Computed values

BaCd$_{2}$Sb$_{2}$ (P$\bar{3}$m1) / RPBE+D3 / theoretical band gap: 0.00 eV
PbSiCS, sheet / rev-vdW-DF2 / theoretical band gap: 0.49 eV
Mg$_{3}$ZnSi$_{2}$O$_{8}$ (R$\bar{3}$m), under biaxial strain of +2.4% in the (0001) plane / HSE06@PBE / theoretical band gap: 4.93 eV
cubic perovskite LaAlO$_{3}$, uniaxial strain ε = +2% along [001] / HSE06@PBE / theoretical band gap: 4.79 eV [observed: unstrained LaAlO3 (rhombohedral perovskite, R-3c): band gap = 5.5 eV (single crystal, 300 K, VUV optical absorption)]
In3AlP2As2 (Cm), -2% biaxial strain in the (001) plane / vdW-DF-C09 / theoretical band gap: 0.74 eV
CdCr2SiO6 (P-3m1) / PBEsol / theoretical band gap: 0.00 eV
α-PbO (P4/nmm), -1.5% biaxial strain in the (001) plane / LDA / theoretical band gap: 1.18 eV [observed: unstrained PbO (α-PbO litharge, tetragonal, P4/nmm): band gap = 1.92 eV]
TiSnS$_{4}$, 2D sheet / RPBE (remark: doubtful: the gap is so narrow that the bands may be crossed or inverted) / theoretical band gap: 0.04 eV
BSb (F$\bar{4}$3m) / SCAN / theoretical band gap: 0.87 eV
Li$_{8}$PtO$_{6}$ (R$\bar{3}$), at a pressure of 5 GPa / LDA / theoretical band gap: 2.28 eV
Al2CTe (R3m) / PBE / theoretical band gap: 0.23 eV
Bi$_{2}$VSbO$_{8}$ (I$\bar{4}$) / PBE / theoretical band gap: 2.39 eV
SnSi$_{5}$C$_{6}$ (Cm), under biaxial strain of -1.2% in the (001) plane / HSE06@PBE / theoretical band gap: 1.62 eV
NaFeSn$_{2}$O$_{6}$ (C2/c) / LAK (remark: not the ground state) / theoretical band gap: 1.94 eV
Fe2SbPSe6, sheet, +6% biaxial strain in its plane / PBEsol / theoretical band gap: 0.00 eV
Ga$_{4}$PAs$_{2}$Sb (Pm), with the lattice vectors of In$_{4}$PAs$_{2}$Sb / PBE / theoretical band gap: 0.00 eV
Ga5P2As3 (I-4m2) / LDA / theoretical band gap: 1.00 eV [observed: GaAs0.6P0.4 (alloy, F-43m): band gap = 1.91 eV (300 K)]
CdSiS$_{3}$, 2D sheet / PBE / theoretical band gap: 0.00 eV
Sn4Se5S3 (Cm), Cm order with 58% unlike pairs / PBE0@PBE / theoretical band gap: 1.97 eV
hexagonal CdS / HSE06 / theoretical band gap: 2.24 eV [observed: band gap = 2.4 eV (295 K)]
Ge$_{4}$SSe$_{2}$Te (Pm), under biaxial strain of +2.25% in the (001) plane / LDA / theoretical band gap: 0.79 eV
Ag$_{2}$InAlO$_{4}$ (P$\bar{1}$), atomic ordering with C2/m symmetry / LDA / theoretical band gap: 1.01 eV
PbSbO$_{3}$ (Pm$\bar{3}$m) / LDA / theoretical band gap: 0.00 eV
TaWCo$_{6}$ (P4/mmm) / vdW-DF-cx / theoretical band gap: 0.00 eV